orthorhombic CsCaHClF (Pmmm) was studied in HSE06 hybrid DFT, where its G$_{Hill}$ equals 18.07 GPa, its isotropic Young's modulus in the Voigt–Reuss–Hill (VRH) scheme equals 45.08 GPa, its Poisson's ratio (Hill) equals 0.247, its v$_L$ (polycrystal) equals 4.159 km s⁻¹, its transverse acoustic velocity v$_T$ in polycrystalline form equals 2.410 km s⁻¹ and its Debye temperature (elastic) equals 274.6 K. The (10-11) surface of Na4BaAs2 (R-3m) (12.8 Å film) was studied in r2SCAN+SOC (remark: doubtful: it includes the strain energy of another functional's geometry), where its surface energy equals 0.44 J m-2. An O$_{i}$ (q = 0) center in monoclinic BaCrSeO$_6$ (C2) (27-site supercell) was studied in TPSSh, where its calculated largest E$_g$ near the Fermi energy equals 1.769 eV, its calculated energy gap between occupied and unoccupied states equals 1.769 eV, its total spin moment per cell equals 6 μ_B and its largest on-site spin moment equals 2.002 μ_B. Within GGA-PBEsol, a neutral I interstitial in SrHOI (P63mc) (32-atom cell, from the pure elements) is found to have an E$_{form}$ of 2.02 eV. Within TM, the tetragonal Ba$_2$IrO$_4$(001) surface (I4/mmm) (19.8 Å thick layer) is found to have a calculated energy gap of 0.00 eV. Measurements on Ba2IrO4 (I4/mmm) find a band gap of 0.11 eV (film, 295 K, optical absorption edge). Within r2SCAN+SOC, a neutral Ga-on-Zr antisite (11-fold site) in Zr5Ga2Sb (Fmmm) (32-atom cell, from the pure elements) (remark: doubtful: it includes the strain energy of another functional's geometry) is found to have an E$_{form}$ of 1.12 eV. Within r2SCAN+rVV10, orthorhombic TaMoS$_4$ (Pmma) is found to have a heat of formation of -1.16 eV per atom. Within OFR2, a Hf$_{Bi}$ center in tetragonal Y$_2$BiO$_2$ (I4/mmm) (substitution level 1/5) (remark: doubtful: it includes the strain energy of another functional's geometry) is found to have a ΔE$_{sub}$ of 2.94 eV. Within GGA-PBEsol, Mg3Y2 (P4/mmm) is found to have a volume per atom of 25.8 Å3/atom. Within GGA-PBEsol, the (10-10) surface of Mg2Er (P63/mmc) (5.3 Å film) is found to have a DOS within ~0.2 eV of E$_F$ of 3.420 states/eV per atom, a spin polarization near E$_F$ of -68.66 % and a largest on-site spin moment of 2.349 μ_B. the orthorhombic BaAu(100) surface (Pnma) (16.5 Å thick layer) was studied in rMS-RPBEl, where its DOS within ~0.2 eV of E$_F$ equals 0.719 states/eV per atom. Within GGA-PBEsol, a Sb$_{Nb}$ center in cubic perovskite BaNbO$_3$ (substitution level 1/8) (remark: doubtful: the k-mesh, or the interpolation on it, may be too coarse) is found to have a DOS within ~0.4 eV of E$_F$ of 0.310 states/eV per atom.